{"compound": "CrPb", "space_group": "P21", "method": "TM", "net magnetic moment μ [μ_B/atom]": 0.00}
{"compound": "Fe3Ni7", "space_group": "C2/m, no. 12", "system": "under biaxial strain of +4.5% in the (001) plane", "method": "HSE03", "net magnetic moment μ [μ_B/atom]": 1.56, "measured": "unstrained Fe0.3Ni0.7 (alloy, Fm-3m): saturation moment per atom = 1.26 μB (magnetisation)"}
{"compound": "Co3Ni5", "space_group": "P4/mmm", "method": "HSE06 hybrid DFT", "net magnetic moment μ [μ_B/atom]": 1.16}
{"compound": "MnNiV2O7", "space_group": "C2, no. 5", "system": "uniaxial strain ε = -1.5% along [001]", "method": "HSE06 hybrid DFT", "remark": "not the ground state; doubtful: it relaxed to a cell whose proportions differ from the given one's by over 8%", "net magnetic moment μ [μ_B/atom]": 0.64}